Simulation summary

Compound  Space group  System  Method  Remark  Result  experiment
InHfZr3AlN2  P3m1  -  SevenNet-0 (machine-learned potential)  -  shear modulus (Hill average) 43.44 GPa; Young's modulus (Hill average) 118.0 GPa; elastic constant C11 189.2 GPa; elastic constant C12 98.36 GPa; elastic constant C13 119.7 GPa; elastic constant C33 194.9 GPa  -
ordered W0.25Mo0.75Te2  P-6m2  (0001) in-plane biaxial strain of +2.4%, no out-of-plane cell relaxation  rev-vdW-DF2  -  energy relative to the unstrained cell 13.32 meV/atom; mean in-plane stress, positive in tension 3.426 GPa  -
ordered In0.5Al0.5N  P3m1  -  PBE+D3(BJ)  -  hole mass (harmonic mean over directions) 0.424 m_e  -
CoNi3Si8  R-3m  -  PBE  -  lattice constant a 3.825 Å; lattice constant c 37.49 Å; density 4.822 g/cm³; mean distance to the nearest neighbour 2.322 Å  -
Na4PNCl2  P3m1  -  PBE  -  calculated band gap 0.0 eV  -
Nb5Al2C3  R-3m  -  PBEsol  -  formation energy -0.6 eV per atom  -
tetragonal PbTiO3  P4mm  +1.6% uniaxial strain along [110], other dimensions held  PET-OMat-S+D3(BJ) (machine-learned potential)  -  lowest optical phonon at the zone centre (negative if imaginary) 89.76 cm⁻¹  -
cassiterite (SnO2)  -  uniaxial strain ∥ [001]: -3%, transverse dimensions constant  PBEsol  -  energy relative to the unstrained cell 15.29 meV/atom; uniaxial stress, positive in tension -13.28 GPa  -
LuScAl2O6  P4/mmm  -  PBEsol  -  density 6.396 g/cm³; mean distance to the nearest neighbour 1.963 Å; lattice constant a 3.635 Å; lattice constant c 7.269 Å; mean distance from the Sc site to its 12 nearest neighbours 2.561 Å  -
α-GeTe  -  -  r2SCAN+rVV10  -  volume 27 Å³ per atom  GeTe (Fm-3m): volume = 27.16 Å³/atom (diffraction)
α-Ge3N4  -  -  mBJ  -  calculated band gap 3.8 eV  -
ScTaPb2Ge2  C2  +3% biaxial strain parallel to (100)  PBE  -  density of states within about 0.2 eV of the Fermi level 0.472 states/eV per atom; energy relative to the unstrained cell 18.27 meV/atom; mean in-plane stress, positive in tension 4.321 GPa  -
GeCo  Pm-3m  FM state  LDA  doubtful: it includes the strain energy of another functional's geometry  formation energy 0.0 eV per atom  -
GaAl2N3  Cm  -1.2% [100] uniaxial strain  SevenNet-l3i5 (machine-learned potential)  -  volume 11 Å³ per atom  -
ScCu2InO4  P-3m1  -1.5% biaxial strain parallel to (0001)  PBEsol  -  volume 13 Å³ per atom  -
rutile MgF2  P42/mnm  -  revPBE  -  calculated band gap 6.6 eV  band gap = 12.4 eV (reflectance)